Computed values

Within PBE+D3(BJ), a 2D slab of ZnTiO2Cl2 (Pmm2, No. 25) (3 layers) (remark: doubtful) is found to have an ionization energy of 6.61 eV. The (11-20) surface of CuPt-ordered Ga2PAs (R3m) (5.9 Å film) was studied in HSEsol, where its ionization energy equals 5.62 eV. A 2D slab of alpha-lead(II) oxide (2 layers) was studied in r2SCAN, where its ionization energy equals 4.44 eV. The (010) surface of Si2GeN4 (P21/m) (4.4 Å film) was studied in revPBE+D3(BJ), where its ionization energy equals 5.63 eV. The (1 0 0) facet of ordered AlP0.8As0.2 (Imm2, No. 44) (7.8 Å film) was studied in r2SCAN, where its ionization energy equals 5.95 eV. When AlN (P63mc) is measured, the ionisation energy is 9.5 eV (air-exposed epitaxial film, unchanged after sputter and anneal, synchrotron ARUPS). The (10-10) facet of 2H-aluminum nitride (5.4 Å film) was studied in PBE, where its ionization energy equals 5.67 eV. Within PBEsol, a sheet of InTe is found to have an ionization energy of 4.86 eV. As measured, the (110) surface of InP (F-43m) has an ionisation energy of 5.85 eV ((110) face, photoemission). Within PBE, the (110) surface of zinc-blende InP (F-43m) (8.4 Å film) is found to have an ionization energy of 5.24 eV. Within PBE, the (11-20) facet of ScZnAlO4 (scandium zinc aluminum oxide) (R3m, No. 160) (6.4 Å film) is found to have an ionization energy of 5.97 eV. The (11-20) facet of AgBiPI (R3m, No. 160) (8.1 Å film) was studied in PBEsol, where its ionization energy equals 4.93 eV. Within r²SCAN+rVV10, the (0 0 1) facet of rock-salt cadmium oxide (18.8 Å film) is found to have an ionization energy of 5.00 eV. In the lab, the (110) surface of InSb (F-43m) shows an ionisation energy of 4.84 eV (single crystal, (110) face, 1x1 surface). The (1 1 0) facet of indium antimonide-I (9.3 Å film) was studied in r2SCAN, where its ionization energy equals 4.79 eV. Within PW91, a sheet of WSTe (P-3m1) (3 layers) (remark: doubtful) is found to have an ionization energy of 3.69 eV. The (11-20) facet of ordered In0.8Ga0.2As0.4Sb0.6 (R3m, No. 160) (9.0 Å film) was studied in PBE, where its ionization energy equals 4.70 eV. Within LDA, a sheet of Janus SnSSe (P3m1) (4 layers) (remark: doubtful) is found to have an ionization energy of 6.77 eV. Experiment gives SiO2 (amorphous) an ionisation energy of 9.4 eV. The (100) surface of stishovite (SiO2) (P42/mnm) (10.6 Å film) was studied in r2SCAN, where its ionization energy equals 9.07 eV. A sheet of SnPtS4 was studied in WC, where its ionization energy equals 5.99 eV. In the lab, TiO2 (P42/mnm) shows an ionisation energy of 7.36 eV (single crystal, (001) face, photoelectron spectroscopy). Within PBEsol, the (0 0 1) facet of titanium dioxide (Pnma, No. 62) (13.5 Å film) is found to have an ionization energy of 6.65 eV. A 2D slab of WSeTe (P6_3mc, No. 186) (4 layers) was studied in r2SCAN (remark: doubtful), where its ionization energy equals 5.51 eV. A tin-for-gallium substitution in a sheet of GaTeCl (1 in 12) was studied in HSE06@PBE, where its ionization energy equals 5.78 eV. Within r2SCAN, the (11-20) facet of ordered PbS0.8Se0.2 (R-3m, No. 166) (8.6 Å film) is found to have an ionization energy of 4.86 eV. A 2D slab of ZrTi2SnS8 (zirconium titanium tin sulfide) (P2, No. 3) (1 layer) was studied in LDA (remark: doubtful: the cell's symmetry or starting geometry may have kept it from a lower structure), where its ionization energy equals 6.29 eV. The (11-20) facet of zinc silicon nitride (P3m1, No. 156) (10.7 Å film) was studied in r²SCAN+D3(BJ), where its ionization energy equals 5.09 eV. The (1 1 0) facet of tetragonal silicon disulfide (13.6 Å film) was studied in LDA, where its ionization energy equals 6.89 eV.